Simulation summary

Task: estimate the DFT-r2SCAN result for a (110) slab of Sn2Au3Mg8 (#65) (slab thickness = 7.6 Å).
Answer: mean distance to the nearest neighbour 2.730 Å, distance between the film's outermost nuclei 5.369 Å and shortest distance between two atoms 2.651 Å

Q: What does DFT-PBEsol give for a neutral platinum monovacancy (next to 8 Al, 5 Pt and 1 Ru) in Al4Pt2RhRu (#99) (calculated in a cell of 32 atoms)?
A: The density of states within about 0.4 eV of the Fermi level is 0.314 states/eV per atom.

Task: estimate the DFT-r2SCAN result for rhenium on the niobium site in A15 Nb3Te (1 out of 24).
Answer: lattice constant a 5.258 Å, mean distance from the doped site to its 14 nearest neighbours 3.043 Å and change in volume per atom -0.653 %

Q: What does r2SCAN+rVV10 give for aluminum on the lead site in PbCdNa2O4 (#10) (1 out of 4)?
A: The net spin moment of the cell is 1 μB and the largest spin moment on one atom is 0.226 μB.

When NiK2O2 (I4/mmm) is measured, the volume is 20.06 Å³/atom (diffraction).
Task: estimate the LDA+U result for NiK2O2 (#139).
Answer: volume 18.1 Å³ per atom

Q: What does r2SCAN+rVV10 give for a (11-20) slab of PtNiO3 (#148) (slab thickness = 10.3 Å) (remark: not the ground state; doubtful: the run may have ended in a false, metastable or unconverged electronic or spin state)?
A: The magnetic moment is 0.40 μB per atom.

Task: estimate the DFT-PBEsol result for barium on the strontium site in WCa2SrN4 (#31) (1 out of 4).
Answer: substitution energy 0.28 eV

Q: What does DFT-r2SCAN give for antimony on the chromium site in Mn4CrW (#216) (1 out of 4)?
A: The substitution energy is 0.63 eV.

Task: estimate the DFT-HSE06 result for tungsten on the vanadium site in MoVTi2C4 (#160) (1 out of 4).
Answer: density of states within about 0.4 eV of the Fermi level 0.261 states/eV per atom

Q: What does MS-B86bl give for Au substituting for Te in TeO3 (R-3c) (12.5% Au)?
A: The net spin moment of the cell is 0.999 μB and the largest spin moment on one atom is 0.124 μB.

Q: What does DFT-PBEsol give for a (010) slab of ordered Ga0.6Al0.4P0.4Sb0.6 (#8) (slab thickness = 8.3 Å)?
A: The computed smallest direct gap is 0.897 eV.

Q: What does DFT-r2SCAN give for GaLaTeS (#6)?
A: The elastic Debye temperature is 244.9 K.